Simulation summary

compound & space group & case & theory & V/N [Å³/atom] & lab value \\
\hline
Ti$_{16}$Sn$_{8}$O$_{47}$Te & Cm & - & r2SCANh & 11.1 & - \\
AgZn$_{2}$O(BO$_{3}$) & P2$_{1}$/c & - & r²SCAN & 13.8 & - \\
Ga$_{4}$SbP$_{3}$ & Amm2 & - & r2SCAN+rVV10 & 22.1 & - \\
Bi4InS7 & Cm & - & r2SCAN+rVV10 & 24.7 & - \\
Ni & Fm-3m & no spin & r²SCAN & 10.4 & Ni (Fm-3m): volume = 10.94 Å³/atom (293 K, diffraction) \\
CsErCdTe$_{3}$ & Cmcm & - & r²SCAN & 37.9 & volume = 36.59 Å³/atom (293 K, diffraction) \\
MnFeAl & P4/nmm & - & r²SCAN & 13.4 & - \\
CuHg$_{2}$BSe$_{4}$ & I$\bar{4}$ & - & r2SCAN+rVV10 & 22.1 & - \\
Hf3ZnN & Cmcm & - & r²SCAN & 16.3 & - \\
Ti$_{2}$IrGa$_{3}$ & P6$_{3}$/mmc & - & r²SCAN & 15.4 & - \\
YCo2Si2 & I4/mmm & - & r²SCAN & 14.4 & - \\
SrZrSi$_{2}$O$_{7}$ & P2$_{1}$/c & - & PBE0 & 13.4 & volume = 13.28 Å³/atom (295 K, diffraction) \\
Ti3B2 & P4/mbm & - & PBEsol & 11.5 & - \\
AgV$_{3}$O$_{8}$ & P2$_{1}$/m & - & HSE06 & 13.1 & - \\
Co$_{2}$TaTe$_{2}$ & Pnma & - & r2SCAN+rVV10 & 19.8 & - \\
Hf2Ta2C3S & R3m & no spin & r²SCAN & 13.0 & - \\
BaSr$_{26}$O$_{27}$ & Fm$\bar{3}$m & - & r2SCAN0 & 17.1 & - \\
CdTi(BO$_{3}$)$_{2}$ & R$\bar{3}$ & - & HSE06 & 10.1 & - \\
Nb$_{3}$GaN & Cmcm & - & r²SCAN & 14.5 & - \\
Cu3Au-type Pt$_{3}$Cd & - & - & r²SCAN & 16.0 & - \\
Mg$_{8}$CdBe$_{7}$Te$_{16}$ & I$\bar{4}$ & - & HSEsol & 27.7 & - \\
Pb3(BO3)2 & C2/m & - & r²SCAN & 15.3 & - \\
beta-ZnP2 & P21/c & - & r²SCAN & 19.6 & ZnP2 (P43212): volume = 19.82 Å³/atom (diffraction) \\
TlCu$_{16}$B$_{15}$Se$_{32}$ & I$\bar{4}$ & - & r2SCANh & 17.4 & - \\